Simulation summary

α-ZrSi [Pnma, No. 62], (001)-oriented surface, 5.3 Å film by r2SCAN meta-GGA → density of states within about 0.2 eV of the Fermi level 0.928 states/eV per atom
Te2GeO6 [P21/c, No. 14], F atom occupying an O lattice site (site 1 of 3), 4.17% F by PBE+D3 → net spin moment of the cell 1 μB, largest spin moment on one atom 0.830 μB
zincite (ZnO) by MACE-MPA-0+D3(BJ) (machine-learned potential) → volume 12.2 Å³/atom; vs experimental value: volume = 11.90 Å³/atom (298 K, diffraction)
ordered CsCd0.5Hg0.5Br3 [P-3m1, No. 164] by DFT (PBEsol) → volume 34.1 Å³/atom
Ga5PAs4 [Cm] by r2SCAN meta-GGA → lattice constant a 6.883 Å, lattice constant b 19.88 Å, lattice constant c 3.975 Å
BeZnSe2 [P3m1] by HSE06 hybrid DFT → theoretical widest gap near the Fermi level 3.338 eV, theoretical gap between filled and empty levels 3.338 eV
Si4C [I-4m2, No. 119] by DFT-LDA → density of states within about 0.2 eV of the Fermi level 0.104 states/eV per atom
Fe3Co2Ni [P4/mmm, No. 123], (110)-oriented surface, 4.1 Å film by DFT (PBEsol) → net magnetic moment 2.14 μB/atom